Simulation summary

SevenNet-0 (machine-learned potential) run on Pd₆AuCu₂Sn₃ [Pmmm, #47], (010) biaxial strain, ε = -2.25% (remark: without LO-TO splitting) finished: highest optical phonon frequency at Γ = 176 cm⁻¹
r2SCAN+rVV10 run on ZnBr₂ (zinc dibromide) [P3̄m1, #164] finished: cell volume per atom = 25 Å³/atom; vs measured: ZnBr2 (I41/acd): volume = 29.42 Å³/atom (diffraction)
MS-B86bl run on Pd₇PbP₂ [I4/mmm, #139], (001) biaxial strain, ε = +1.2% (remark: doubtful) finished: average DOS within approximately ±0.2 eV of the Fermi level = 0.443 states/eV per atom
RPA@r2SCAN run on PbO2 [Fm-3m] finished: E_form = -0.8 eV/atom; vs measured: PbO2 (β, tetragonal, P42/mnm): formation enthalpy = -276.6 kJ/mol (298 K)
r2SCAN+SOC run on Ru5CoNi2 [I4/mmm], at 16 GPa finished: average DOS within approximately ±0.2 eV of the Fermi level = 0.974 states/eV per atom, largest local spin magnetic moment μ_spin = 1.585 μB, max. abs. orbital moment on a single atom = 0.066 μB
HSE06+D3(BJ) run on La₂OS₂ [P4/nmm, #129] finished: computed E_gap = 0.7 eV
SevenNet-l3i5 (machine-learned potential) run on TaS₂ (tantalum(IV) sulfide) [P4₂/mnm, #136] finished: E_form = -0.9 eV/atom; vs measured: TaS2 (phase not stated): formation enthalpy = -84.6 kcal/mol (298 K)
DFT-HSE06 run on Ti₂CoPt₂Si₄ [P3̄m1, #164] finished: lowest ω_opt(Γ) (< 0 if imaginary) = 60.16 cm⁻¹
DFT-HSE06 run on Cd4HfGeO8 [C2/m] finished: computed E_gap = 2.2 eV
EAM (force field) run on AlCu₅ [P2/m, #10] (remark: doubtful: it relaxed to a cell whose proportions differ from the given one's by over 8%) finished: lowest ω_opt(Γ) (< 0 if imaginary) = 61.09 cm⁻¹
GW (G₀W₀@HSE06) run on VS₂H [R3m, #160], +3% strain along [11̄00], no Poisson relaxation finished: computed minimum direct band gap = 2.770 eV
PET-OMat-S (machine-learned potential) run on BeHg₄Se₅ [I4̄, #82] finished: cell volume per atom = 27 Å³/atom
DFT-r2SCAN run on WAlO₄ [C2/m, #12], (100) biaxial strain, ε = +2% finished: cell volume per atom = 10 Å³/atom; vs measured: unstrained WAlO4 (C2/m): volume = 9.78 Å³/atom (diffraction)
DFT-HSE06 run on alpha-tungstic oxide [P4/nmm, #129], shear strain of +2.25% between the [100] and [001] directions finished: computed E_gap = 1.7 eV; vs measured: WO3 (P21/c): band gap = 2.7 eV (n-type)
DFT-r2SCAN run on BaCa2Cd [Cmcm] finished: Debye temperature ΘD from the average sound velocity = 144.5 K
DFT (LDA) run on Lu₄FeCd₃ [P4/mmm, #123] finished: average DOS within approximately ±0.2 eV of the Fermi level = 0.715 states/eV per atom